Computed values

At the r2SCAN level, zinc-blende VN (F-43m) shows an incompressibility of 195 GPa. In the lab, VN (Fm-3m) shows a bulk modulus of 267.7 GPa (film, from elastic constants measured by line-focus acoustic microscopy).

According to r2SCAN+U, NaV4O8 (Cm) has a formation energy per atom of -2.44 eV/atom.

At the r2SCAN+DMFT at 600 K with a fixed double counting level, tetragonal Co10Ni5Pt4Ge (No. 123) (double counting: fixed, bands: r2scan, kelvin: 600) shows a proportion of states on the magnetic ions at the poorer edge of the DMFT band gap, defined as 0 if the gap is absent or set by a broad band of 0.00 %.

According to r2SCAN+U, rhombohedral Mn2FeMoO6 (No. 146) (remark: the magnetic order is undecided) has a maximum local magnetic moment of 4.09 μB, a saturation magnetic polarisation J_s of 0.63 T and a lowest energy among non-FM spin configurations, referenced to FM of -94 meV per magnetic atom. In the lab, it shows an ordered moment of 3.8 μB (for Mn, 10 K, powder neutron diffraction).

At the r2SCAN+U level, monoclinic CoGaNbO6 (No. 5) shows a computed energy band gap of 1.81 eV.

At the r2SCAN+U+rVV10 level, CuFeO(OH)F2 (P1) shows a mass density of 4.78 g/cm^3 and a ΔE vs. competing phases of 25 meV atom⁻¹.

According to HSE06, orthorhombic NaFeO2 (No. 43) has a formation energy per atom of -1.71 eV/atom. Experimentally, Na2Fe2O4 (phase not stated) has a formation enthalpy of -1330.5 kJ/mol (298 K).

According to r2SCAN, the cubic TiW2Al (100) surface (No. 225) has an electron work function of 4.14 eV.

According to PBEsol+DMFT at 600 K with U = 9.3 eV, J = 0.93 eV and a fixed double counting, paramagnetic, tetragonal Ca5Pd3N5 (No. 123) (u: 9.3, j: 0.93, double counting: fixed, bands: pbesol, kelvin: 600) has a DMFT gap in the paramagnetic phase of 0.0 eV, a mass enhancement m*/m from DFT+DMFT of 1.25, a Sommerfeld coefficient γ per formula unit from DMFT of 25.7 mJ/(mol K²), a largest long-lived local moment along one axis in paramagnetic DMFT of 0.25 μB and a largest equal-time local moment along one axis in DMFT of 0.98 μB.

At the r2SCAN level, Lu2Fe4GeSiC2 (Cm) shows a maximum local magnetic moment of 2.00 μB, a saturation magnetic polarisation J_s of 0.19 T and a magnitude of the spin polarisation of the Fermi-level density of states of 19 %.

According to r2SCAN+rVV10, monoclinic Mg2Fe2Se5 (No. 12) has a formation energy per atom of -0.79 eV/atom.

According to PBEsol, cubic Mo3Fe (No. 223) has an incompressibility of 262 GPa.

At the r2SCAN+rVV10 level, tetragonal TlCu2AsS4 (No. 121) shows a net magnetization of 0.00 μB/atom.

At the r2SCAN+rVV10 level, Mg3Sb2As4 (C2/m) shows a volume of 26.8 Å³ per atom.

At the r2SCAN level, orthorhombic Sn2SiO6 (No. 18) shows a formation energy per atom of -2.20 eV/atom.

According to r2SCAN+U, monoclinic Fe11O16 (No. 8) has a volume of 11.2 Å³ per atom.

According to r2SCAN, LiB2C5N (Pnma) has a formation energy per atom of -0.37 eV/atom.

According to r2SCAN+U+rVV10, rhombohedral CaCu3MnTc3O12 (No. 148) has a volume of 10.2 Å³ per atom.

According to r2SCAN+rVV10, hexagonal BiAl3Te6 (No. 177) has a volume of 43.7 Å³ per atom.

According to r2SCAN+rVV10, Sn2MoTe5 (P-1) has a net magnetization of 0.00 μB/atom.

At the r2SCAN+rVV10 level, hexagonal TiP (No. 194) shows a mass density of 4.16 g/cm^3, an E_coh per atom of 5.52 eV/atom and a density of states at the Fermi level of 0.736 per eV per atom. When TiP (phase not stated) is measured, the density is 4.08 g/cm³ (hexagonal).

According to r2SCAN, orthorhombic Y8O11 (No. 19) (NM calculation) has a volume of 15.8 Å³ per atom.

At the r2SCAN level, rhombohedral MgGa2GeN4 (No. 160) shows a volume of 11.7 Å³ per atom.

According to r2SCAN+rVV10, hexagonal RbCuGe2Te3 (No. 176) has a volume of 31.1 Å³ per atom.

According to r2SCAN, BaGa4 (I4/mmm) has a net magnetization of 0.00 μB/atom.

At the HSE06 level, orthorhombic ordered W0.5Mo0.5O3 (No. 19) shows a formation energy per atom of -1.98 eV/atom.

According to r2SCAN, Li3MgBe2P3 (I4mm) has a shear modulus G of 52 GPa and a Young's modulus of elasticity of 124 GPa.

According to r2SCAN, orthorhombic SrCaSn (No. 62) has a volume of 35.0 Å³ per atom. In experiments on it, the volume is 35.12 Å³/atom (diffraction).

According to r2SCAN+U, monoclinic BaFe2TiO6 (No. 5) has a maximum local magnetic moment of 3.95 μB, a saturation magnetic polarisation J_s of 0.00 T and a lowest energy among non-FM spin configurations, referenced to FM of -87 meV per magnetic atom.

At the r2SCAN+rVV10 level, the luzonite Cu3AsS4 (112) surface shows a surface energy of 0.52 J/m².

At the r2SCAN level, Li3Sc4Cr3O6(CO3)6 (P-1) shows a formation energy per atom of -2.36 eV/atom.

According to diffusion Monte Carlo on cohesion (with LDA's fixed nodes, against r2SCAN+rVV10), rhombohedral Mg2Al2C2S (No. 166) has a cohesive energy correction ΔE_coh from diffusion quantum Monte Carlo of -0.19 eV/atom.